Hf-Sc-Ta-Ga compound HfSc3Ta4Ga4 (I4mm), ε_[100] = -4.5%, uniaxial; r2SCAN; volume per atom 18.6 Å³ per atom
SrMg2Sb2 (strontium magnesium antimonide) (I4/mmm); HSE06; volume per atom 29.3 Å³ per atom [measured: SrMg2Sb2 (P-3m1): volume 29.96 Å³/atom (diffraction)]
Ag2TlBiCl6 (silver thallium bismuth chloride) (R3); AM05; volume per atom 28.1 Å³ per atom
La4Cu2O (lanthanum copper oxide) (I4/mmm); r2SCAN; volume per atom 25.6 Å³ per atom